Calculated properties

## ZnSnSe2 [R3m, #160], freestanding sheet, 1L nanosheet
LDA results
formation enthalpy: -0.34 eV/atom

## ZrTi [P-3m1]
GGA-PBE results
remark: doubtful: it includes the strain energy of another functional's geometry
formation enthalpy: 0.07 eV/atom

## MgS [P63mc]
LDA results
formation enthalpy: -1.52 eV/atom
measured: MgS (Fm-3m): formation enthalpy -347 kJ/mol (298 K)

## CaMgO2 [R-3m, #166]
PBE+D3(BJ) results
remark: doubtful: it includes the strain energy of another functional's geometry
formation enthalpy: -2.91 eV/atom

## Ti2Zr2Te3Se5, freestanding sheet
GGA-PBEsol results
formation enthalpy: -1.02 eV/atom

## Ga4In3P2As5 [R3m, #160]
r²SCAN results
formation enthalpy: -0.40 eV/atom

## Ga3AlTe2SeS, freestanding sheet
GGA-PBEsol results
formation enthalpy: -0.44 eV/atom

## InGaSe2 [P63mc]
r²SCAN+D4 results
formation enthalpy: -0.64 eV/atom

## anatase-type zirconium(IV) oxide [I4_1/amd, #141]
SevenNet-0+D3(BJ) (machine-learned potential) results
formation enthalpy: -3.37 eV/atom
measured: ZrO2 (monoclinic, P21/c): formation enthalpy -1100.6 kJ/mol, or -3.8023 eV/atom (298 K)

## GeAsSe [Pnna, #52], freestanding sheet, 1L nanosheet
r²SCAN+rVV10 results
remark: doubtful: it includes the strain energy of another functional's geometry
formation enthalpy: -0.12 eV/atom

## Zr3TaC4 [Pm-3m]
GGA-PBEsol results
formation enthalpy: -0.89 eV/atom

## BiSb3Te6 [Cm], sheet, 1 layer
PET-OMAD-S (machine-learned potential) results
remark: doubtful: it includes the strain energy of another functional's geometry
formation enthalpy: -0.01 eV/atom

## Ir2W [Fd-3m, #227]
PET-OMat-S (machine-learned potential) results
formation enthalpy: 0.29 eV/atom

## SnCu2Ag [P2_1/m, #11]
MACE-MPA-0 (machine-learned potential) results
formation enthalpy: 0.04 eV/atom

## ordered InP0.75Sb0.25 [I-42m, #121]
r²SCAN results
remark: doubtful: it includes the strain energy of another functional's geometry
formation enthalpy: -0.32 eV/atom

## SnGeSb4Te8 [C2/m, #12], freestanding sheet, 1L nanosheet
vdW-DF-cx results
formation enthalpy: -0.10 eV/atom

## AuCu3-type lanthanum tristannide
SevenNet-l3i5 (machine-learned potential) results
formation enthalpy: -0.58 eV/atom
measured: formation enthalpy -243 kJ/mol, or -0.629 eV per atom (give or take 0.021, by direct calorimetry)

## ScVSi2 [Pmn21]
optB88-vdW results
remark: doubtful: it includes the strain energy of another functional's geometry
formation enthalpy: -0.54 eV/atom

## Suzuki-type MnNa6Cl8
r²SCAN+rVV10 results
formation enthalpy: -2.06 eV/atom

## Ti2TaMo3 [Cmmm]
PET-OMAD-S (machine-learned potential) results
formation enthalpy: -0.09 eV/atom

## titanium(III) oxide chloride [Pmmn, #59], freestanding sheet, 1L nanosheet
PBE+D3(BJ) results
formation enthalpy: -2.34 eV/atom

## ordered CdSe0.5Te0.5 [P3m1, #156]
LDA results
formation enthalpy: -0.38 eV/atom

## TaYBr8 [P2, #3]
PBE+D3(BJ) results
formation enthalpy: -1.49 eV/atom

## CdCaCl4 [C2/m, #12]
PBEsol+D3(BJ) results
remark: doubtful: it includes the strain energy of another functional's geometry
formation enthalpy: -1.86 eV/atom

## ordered Mg0.5Hg0.5Te [R3m, #160]
r²SCAN results
formation enthalpy: -0.62 eV/atom

## γ-indium(II) selenide [R3m, #160]
r²SCAN+rVV10 results
remark: doubtful: it includes the strain energy of another functional's geometry
formation enthalpy: -0.65 eV/atom
measured: formation enthalpy -118 kJ/mol (rhombohedral, 298 K)

## BaSrHfTiO6 [Pmm2]
SevenNet-0 (machine-learned potential) results
formation enthalpy: -3.28 eV/atom

## SnSi4GeC6 [Cm, #8]
PET-OMAD-S (machine-learned potential) results
formation enthalpy: 0.09 eV/atom

## PbSi4C4Sn [R3m, #160], freestanding sheet, 1L nanosheet
rev-vdW-DF2 results
formation enthalpy: -0.04 eV/atom

## In3Sc3Y2N8 [Cmm2, #35]
PET-OMAD-S (machine-learned potential) results
formation enthalpy: -1.15 eV/atom

## CdAl2 [I4/mmm, #139]
PET-OMAD-S (machine-learned potential) results
formation enthalpy: 0.09 eV/atom

## ordered Sn0.5Ge0.5O2 [Cmmm, #65]
r²SCAN results
remark: doubtful: it includes the strain energy of another functional's geometry
formation enthalpy: -1.86 eV/atom